First-principles data

crystal, space group, case, theory, remark, result, experiment
Cu4CdCaO6, Pmm2, +3% isotropic strain within the (100) plane, r2SCAN, -, lattice constant a 3.970 Å; lattice constant b 10.31 Å; lattice constant c 3.661 Å; density 5.569 g/cm³; mean distance to the nearest neighbour 1.948 Å; longest distance from Cu to its first shell of neighbours 1.992 Å, -
HfZrS3Te, P3m1, -0.5% isotropic strain within the (0001) plane, rVV10, -, volume 25 Å³/atom, -
GaAl5N6, P31m, -, vdW-DF, -, calculated band gap 4.2 eV, -
WK2O4, Fd-3m, -, PET-MAD-S 1.6 (machine-learned potential), -, shear modulus (Hill average) 23.08 GPa; Young's modulus (Hill average) 58.96 GPa; elastic constant C11 89.54 GPa; elastic constant C12 21.40 GPa; elastic constant C44 17.70 GPa; Poisson's ratio (Hill average) 0.277, -
Sn4AuIn3Cu4, I-42m, -, r2SCAN, -, density 8.470 g/cm³; mean distance to the nearest neighbour 2.703 Å; lattice constant a 6.284 Å; lattice constant c 12.62 Å; mean distance from In to its 4 nearest neighbours 2.720 Å; mean distance from Au to its 4 nearest neighbours 2.742 Å, -
Al2CS, I-42d, -, rSCAN, -, calculated band gap 2.1 eV, -
GaInS2, R3m, -2% isotropic strain within the (0001) plane, r²SCAN+D4, -, volume 23 Å³/atom, -
Sb2Te3, Fdd2, -, TPSS, -, volume 34 Å³/atom, Sb2Te3 (R-3m): volume = 31.24 Å³/atom (diffraction)
Al6InN7, R3m, -0.5% uniaxial deformation along [0001], PBEsol, -, calculated smallest direct gap 1.414 eV, -
Bi3SbS4Br4, P1, +1.2% isotropic strain within the (100) plane, SevenNet-0+D3(BJ) (machine-learned potential), -, volume 27 Å³/atom, -
SnCuAuMg, F-43m, -, PET-OMat-S (machine-learned potential), without LO-TO splitting, top optical phonon 192 cm-1, -
Sn2Pt3S2, R-3m, -, PBEsol, without LO-TO splitting, top optical phonon 387 cm-1, -